Calculations on In4As3P (P-43m) (+2.4% biaxial strain in the (001) plane) with GFN1-xTB (tight binding) (remark: without LO-TO splitting) yield a highest phonon wavenumber at q = 0 (without LO–TO splitting) of 315 cm-1.
Calculations on 2H-tungsten telluride (P6_3/mmc, #194) with r²SCAN+rVV10 (remark: without LO-TO splitting) yield a highest phonon wavenumber at q = 0 (without LO–TO splitting) of 246 cm-1.
Calculations on rocksalt lanthanum phosphide (Fm-3m, #225) ((001)-plane biaxial strain: +3%, cell clamped out of plane) with DFT (PBEsol) (remark: without LO-TO splitting) yield a highest phonon wavenumber at q = 0 (without LO–TO splitting) of 184 cm-1.
Calculations on cubic cadmium(II) fluoride (lattice fixed to that of CaF2) with DFT (PBEsol) (remark: without LO-TO splitting) yield a highest phonon wavenumber at q = 0 (without LO–TO splitting) of 293 cm-1. Experimentally, unstrained CdF2 (Fm-3m) has a highest zone-centre phonon of 315 cm⁻¹ (300 K, Raman scattering).
With PET-OMat-S (machine-learned potential), we obtain for zirconium vanadium telluride (ZrVTe8) (P422, #89) (remark: without LO-TO splitting) a highest phonon wavenumber at q = 0 (without LO–TO splitting) of 228 cm-1.
With DFT (PBE), we obtain for a sheet of Hf3S5Te (+6% biaxial strain in its plane) (remark: without LO-TO splitting) a highest phonon wavenumber at q = 0 (without LO–TO splitting) of 294 cm-1.
With revPBE, we obtain for tin silicide (SnSi3) (P-4m2, #115) (+2.25% strain along the [110] axis, no transverse cell relaxation) (remark: without LO-TO splitting) a highest phonon wavenumber at q = 0 (without LO–TO splitting) of 425 cm-1.
With EAM (force field), we obtain for Fe4Ni (Fmmm) (remark: without LO-TO splitting) a highest phonon wavenumber at q = 0 (without LO–TO splitting) of 400 cm-1.
Calculations on barium calcium hafnium oxide (Ba2CaHf3O9) (P-3m1, #164) with SevenNet-0 (machine-learned potential) (remark: without LO-TO splitting) yield a highest phonon wavenumber at q = 0 (without LO–TO splitting) of 793 cm-1.
Calculations on CdHgSTe (P3m1, #156) (-0.5% [0001] uniaxial strain) with SevenNet-0+D3(BJ) (machine-learned potential) (remark: without LO-TO splitting) yield a highest phonon wavenumber at q = 0 (without LO–TO splitting) of 249 cm-1.
Calculations on potassium scandium hafnium oxide (KScHf2O6) (Pmm2, #25) with MACE-MPA-0 (machine-learned potential) (remark: without LO-TO splitting) yield a highest phonon wavenumber at q = 0 (without LO–TO splitting) of 764 cm-1.
Calculations on HfWO5 (I4mm) with PET-OMAD-S+D3(BJ) (machine-learned potential) (remark: without LO-TO splitting) yield a highest phonon wavenumber at q = 0 (without LO–TO splitting) of 1031 cm-1.
With GFN1-xTB (tight binding), we obtain for gallium aluminum arsenide (Ga2AlAs3) (Imm2, #44) (+1% [010] uniaxial strain) (remark: without LO-TO splitting) a highest phonon wavenumber at q = 0 (without LO–TO splitting) of 321 cm-1.
With SCAN, we obtain for GaBP2 (P3m1, #156) (remark: without LO-TO splitting) a highest phonon wavenumber at q = 0 (without LO–TO splitting) of 701 cm-1.
Calculations on Ba2ZrTiO6 (P4mm) (on the lattice of Pb2ZrTiO6) with DFT-LDA (remark: without LO-TO splitting) yield a highest phonon wavenumber at q = 0 (without LO–TO splitting) of 722 cm-1.
Calculations on hafnium tin nitride (HfSn2N4) (Pm, #6) with PET-MAD-S 1.6 (machine-learned potential) (remark: without LO-TO splitting) yield a highest phonon wavenumber at q = 0 (without LO–TO splitting) of 828 cm-1.
With DFT (PBEsol), we obtain for rocksalt sodium fluoride (Fm-3m, #225) (remark: without LO-TO splitting) a highest phonon wavenumber at q = 0 (without LO–TO splitting) of 243 cm-1. Experiment gives it a highest zone-centre phonon of 250.5 cm⁻¹.
Calculations on InAl2P2As (Imm2, #44) (lattice fixed to that of GaAl2P2As) with DFT (PBEsol) (remark: without LO-TO splitting) yield a highest phonon wavenumber at q = 0 (without LO–TO splitting) of 473 cm-1.
Calculations on zinc-blende ScN (F-43m) with PET-OMat-S+D3(BJ) (machine-learned potential) (remark: without LO-TO splitting) yield a highest phonon wavenumber at q = 0 (without LO–TO splitting) of 500 cm-1. Measurements on ScN (Fm-3m) find a highest zone-centre phonon of 340.7 cm⁻¹ (film, spectroscopic ellipsometry).
Calculations on wurtzite gallium(III) phosphide (+0.75% (0001) biaxial strain) with DFT (PBE) (remark: without LO-TO splitting) yield a highest phonon wavenumber at q = 0 (without LO–TO splitting) of 352 cm-1. Measurements on unstrained GaP (F-43m) find a highest zone-centre phonon of 364.8 cm⁻¹ (far-infrared ellipsometry).
With EAM (force field), we obtain for the Fe-Pt-Au compound FePt2Au (P4/mmm, #123) (remark: not the ground state; without LO-TO splitting) a highest phonon wavenumber at q = 0 (without LO–TO splitting) of 197 cm-1.
With PET-OMat-S (machine-learned potential), we obtain for tantalum niobium carbide (TaNb3C4) (Cmmm, #65) (remark: without LO-TO splitting) a highest phonon wavenumber at q = 0 (without LO–TO splitting) of 642 cm-1.
With DFT-LDA, we obtain for Cs2Pb2ClBr5 (Fmm2, #42) (remark: without LO-TO splitting) a highest phonon wavenumber at q = 0 (without LO–TO splitting) of 198 cm-1.
With MACE-MPA-0 (machine-learned potential), we obtain for rocksalt titanium mononitride (remark: without LO-TO splitting) a highest phonon wavenumber at q = 0 (without LO–TO splitting) of 448 cm-1.
With PET-OMat-S (machine-learned potential), we obtain for the Co-Cu-Sn compound CoCuSn2 (Pmn2_1, #31) (remark: without LO-TO splitting) a highest phonon wavenumber at q = 0 (without LO–TO splitting) of 217 cm-1.
Calculations on Ge2SSe3 (C2, #5) (-1.6% [001] uniaxial strain) with r2SCAN meta-GGA (remark: without LO-TO splitting) yield a highest phonon wavenumber at q = 0 (without LO–TO splitting) of 365 cm-1.
With MACE-MPA-0 (machine-learned potential), we obtain for Al4AsP3 (P-43m, #215) ((111)-plane biaxial strain: +1.5%, cell clamped out of plane) (remark: without LO-TO splitting) a highest phonon wavenumber at q = 0 (without LO–TO splitting) of 388 cm-1.
With r2SCAN meta-GGA, we obtain for MgCdTe2 (R3m) (remark: without LO-TO splitting) a highest phonon wavenumber at q = 0 (without LO–TO splitting) of 250 cm-1.
With r2SCAN meta-GGA, we obtain for rock-salt AgBr (Fm-3m) (remark: without LO-TO splitting) a highest phonon wavenumber at q = 0 (without LO–TO splitting) of 83 cm-1. As measured, it has a highest zone-centre phonon of 85 cm⁻¹ (25 K, far-infrared reflection).
With DFT (PBEsol), we obtain for 2H-copper indium oxide (remark: without LO-TO splitting) a highest phonon wavenumber at q = 0 (without LO–TO splitting) of 710 cm-1. In experiments on CuInO2 (3-layer polytype, R-3m), the highest zone-centre phonon is 678 cm⁻¹ (powder, Raman).
Calculations on a sheet of Ge2SSe with DFT (PBE) (remark: without LO-TO splitting) yield a highest phonon wavenumber at q = 0 (without LO–TO splitting) of 298 cm-1.
With DFT (PBE), we obtain for Cs2AgInCl6 double perovskite (Fm-3m) (remark: without LO-TO splitting) a highest phonon wavenumber at q = 0 (without LO–TO splitting) of 255 cm-1. In experiments on Cs2AgInCl6 (Fm-3m), the highest zone-centre phonon is 298 cm⁻¹ (powder, Raman spectroscopy).